DFT results

| Formula | Space group | Case | Method | Remark | Result | experimental value |
|---|---|---|---|---|---|---|
| ordered Zr0.5Hf1.5Ta | P4/mmm, tetragonal | - | GGA-PBEsol | - | bulk modulus 123 GPa | - |
| NbRb2CsSe3Te | Cm, monoclinic | +2% uniaxial strain along [010] | GGA-PBEsol | - | energy relative to the unstrained cell 0.617 meV/atom; uniaxial stress, positive in tension 0.250 GPa | - |
| SrAlGaS4 | I222 | - | DFT-LDA | - | volume 22 Å³ per atom | - |
| In2YCsI4Br2 | P1, triclinic | -1% uniaxial strain along [001] | GGA-PBEsol | without LO-TO splitting | highest zone-center phonon frequency 175 cm⁻¹ | - |
| Ca2PdAu | Amm2 | - | GGA-PBEsol | - | resistivity at 300 K 10 μΩ cm | - |
| GaNaAs | C2/m, monoclinic | - | HSE12 | - | lowest optical phonon at the zone centre (negative if imaginary) 85.08 cm⁻¹ | - |
| Ta2GaC | R3m | - | LAK | - | density of states within about 0.2 eV of the Fermi level 0.319 states/eV per atom; mean Fermi velocity 5.985 10⁵ m/s | - |
| TiRb2Cl4Br2 | I4/mmm, tetragonal | +2.4% biaxial strain in the (001) plane | PET-OMat-S+D3(BJ) (machine-learned potential) | - | energy relative to the unstrained cell 1.700 meV/atom; mean in-plane stress, positive in tension 0.366 GPa | - |
| Nb2HfTe6 | P-31m, trigonal | - | DFT-LDA | - | density of states within about 0.2 eV of the Fermi level 0.598 states/eV per atom | - |
| Rb2NaRhF6 | Fm-3m | - | HSE | - | volume 16 Å³ per atom | volume 15.31 Å³/atom (diffraction) |
| Lu2Ba3S6 | I4/mmm, tetragonal | - | r²SCAN | without LO-TO splitting | highest zone-center phonon frequency 360 cm⁻¹ | - |
| Ga2SrS2Se2 | Cccm, orthorhombic | - | SG4 | - | hole mass (harmonic mean over directions) 0.734 m_e | - |
| SrCu2GaSn | Imm2 | - | PET-MAD-S 1.6 (machine-learned potential) | - | volume 20 Å³ per atom | - |
| RhIr2Te3S6 | C2/m, monoclinic | - | GGA-PBEsol | - | formation energy -0.3 eV per atom | - |
| SnCuZr2 | P4/mmm, tetragonal | on the lattice of Ti2CuSn | r²SCAN | - | density of states within about 0.2 eV of the Fermi level 0.780 states/eV per atom; Drude plasma energy (mean over directions) 5.348 eV; Drude plasma energy (in the basal plane) 5.843 eV; Drude plasma energy (along c) 4.187 eV; resistivity times mean free path, ρλ (mean over directions) 8.933 10⁻¹⁶ Ω m²; resistivity times mean free path, ρλ (in the basal plane) 7.811 10⁻¹⁶ Ω m² | - |
| SrPt2SiAl | I-4m2, tetragonal | on the lattice of SrPt2GaAl | GGA-PBEsol | - | density of states within about 0.2 eV of the Fermi level 0.477 states/eV per atom; Drude plasma energy (mean over directions) 5.562 eV; Drude plasma energy (in the basal plane) 6.390 eV; Drude plasma energy (along c) 3.339 eV; resistivity times mean free path, ρλ (mean over directions) 11.28 10⁻¹⁶ Ω m²; resistivity times mean free path, ρλ (in the basal plane) 8.591 10⁻¹⁶ Ω m² | - |